DFT results

Compound & Space group & System & Method & Remark & Result & observed \\
\hline
Sc$_3$InGa$_2$N$_6$ & P3m1 & (0001) in-plane biaxial strain of -1.2% & PET-OMat-S+D3(BJ) (machine-learned potential) & - & E(ε) − E(0) 4.610 meV/atom; mean in-plane stress (negative in compression) -5.758 GPa & - \\
La$_2$Ru$_6$InSi$_3$ & Pmm2 & - & RPBE & doubtful: it includes the strain energy of another functional's geometry & formation enthalpy -0.4 eV/atom & - \\
TiYAl$_2$O$_6$ & P4/mmm & 20 GPa & PBEsol & - & density of electronic states g(E) within roughly 0.2 eV on either side of the Fermi level 0.266 states/eV per atom; electron spin polarization in an energy window around E$_F$ 98.38 %; maximum spin magnetic moment on a single atom 0.942 μB & - \\
LuNi$_5$ & P6/mmm & - & SevenNet-l3i5 (machine-learned potential) & - & volume per atom 13 Å³/atom & volume 13.39 Å³/atom (diffraction) \\